Simulation summary

compound; symmetry; system; functional; remark; result; expt.
SbNO; I212121; -4.5% uniaxial strain along [001]; AM05; -; calculated Eg (direct) 1.612 eV; -
3R-MoSe2; R3m; -; DFT-LDA; -; calculated Eg (direct) 1.470 eV; MoSe2 (P63/mmc): smallest direct gap 1.42 eV (bulk)
C6H4ClNO2; P1; under 2 GPa; SG4; -; calculated Eg (direct) 3.188 eV; -
CI3F3Ge; C2/m; -; rVV10; -; calculated Eg (direct) 1.659 eV; -
Pb3Zn2S5; I4/mmm; -; r²SCAN+rVV10; -; calculated Eg (direct) 0.882 eV; -
NaSbS2; C2/m; -; GLLB-SC; -; calculated Eg (direct) 0.977 eV; NaSbS2 (alloy, Fm-3m): smallest direct gap 2.0 eV (film, optical absorption)
H8TiN2F6; P-3m1; under 3 GPa; DFT-LDA; -; calculated Eg (direct) 5.101 eV; -
HfSeTe; I2_12_12_1; -; evGW0@r²SCAN; -; calculated Eg (direct) 3.020 eV; -
Hf3Si4C7; R3m; -; HSE06 hybrid DFT; -; calculated Eg (direct) 1.751 eV; -
Ga6S2OSe6; Imm2; same cell size and shape as Al6S2OSe6; GW (G0W0 from r²SCAN); -; calculated Eg (direct) 3.109 eV; -
CaC2-II; C2/c; -; HSE06 hybrid DFT; -; calculated Eg (direct) 4.002 eV; -
CaNiCl4; I4/mcm; -; r2SCAN meta-GGA; -; calculated Eg (direct) 0.509 eV; -
X2-Sc2SiO5; C2/c; (001) in-plane biaxial strain of +1.5%, no out-of-plane cell relaxation; DFT (PBEsol); -; calculated Eg (direct) 4.454 eV; -
RaAg2SiSe4; I222; -; r2SCAN meta-GGA; -; calculated Eg (direct) 1.254 eV; -
HfSnO4; Pm; -; HSE06 hybrid DFT; doubtful: the cells may differ in a second way, such as a distortion that only some of them made, so their differences needn't come from the stated change; "calculated Eg (direct) 3.901 eV; hole effective mass (harmonic mean over directions) 1.292 m_e"; -
CH8N4O4S; P-1; under 2 GPa; r²SCAN+D3(BJ); -; calculated Eg (direct) 5.874 eV; -
Na2SnCl4I2; I4/mmm; -; DFT (PBEsol); -; calculated Eg (direct) 1.471 eV; -
HfMo2O8; P-3m1; -; sX-LDA; -; calculated Eg (direct) 4.664 eV; -
C3HClTe3; P2_1/c; -; HSE06+D3(BJ); -; "calculated Eg (direct) 1.561 eV; hole effective mass (harmonic mean over directions) 1.269 m_e"; -
RbPbBi; P6_3mc; under biaxial strain of +3% in the (11-20) plane; N12; doubtful: the gap is so narrow that the bands may be crossed or inverted; calculated Eg (direct) 0.352 eV; -
YNbSe4; I4_1/a; under 2 GPa; SCAN+rVV10; -; calculated Eg (direct) 0.648 eV; -
NaLiZnTe2; P3m1; +1.5% biaxial strain in the (0001) plane; mTASK; -; calculated Eg (direct) 2.234 eV; -
Te7O6F30; R-3; -; rVV10; -; calculated Eg (direct) 2.200 eV; -
Mg2HgZnSeTe3; Pmm2; -; HSE06 hybrid DFT; -; calculated Eg (direct) 1.775 eV; -
CH7N7O4; Pc; (001) in-plane biaxial strain of +3.6%, no out-of-plane cell relaxation; r²SCAN0; -; calculated Eg (direct) 5.123 eV; -
O2BrF; Cc; under 3 GPa; DD-RSH-CAM; -; calculated Eg (direct) 6.064 eV; -
Cu2GeSSe2; Cmc2_1; [100], [010] shear strain component = +3.38%; r²SCAN0; -; calculated Eg (direct) 1.957 eV; -
C4Si; R3m; -2.4% strain applied along the [0001] axis; HSE06 hybrid DFT; -; calculated Eg (direct) 4.547 eV; -
Cs2MgGe; Cmcm; -; DFT (PBEsol); doubtful: the gap is so narrow that the bands may be crossed or inverted; calculated Eg (direct) 0.136 eV; -
YAu2Cu3O6; C2/m; -; MN12-SX; -; calculated Eg (direct) 1.681 eV; -
ε-TeI4; -; (001) in-plane biaxial strain of +2.4%, no out-of-plane cell relaxation; HSEsol; doubtful: the step to a band edge, which was taken from another method's bands, may not hold here; calculated Eg (direct) 2.607 eV; -
In3Se2S; P3m1; at 3 GPa; MS-PBEl; -; calculated Eg (direct) 0.893 eV; -